Calculated properties

rVV10 gives As (space group C2/m, No. 12) a volume of 23.8 Å³ per atom. Experimentally, As (R-3m) has a volume of 21.33 Å³/atom (78 K, diffraction).

MACE-MPA-0 (machine-learned potential) predicts that HfTiNbN3 (space group I4mm) has a formation energy of -1.52 eV per atom.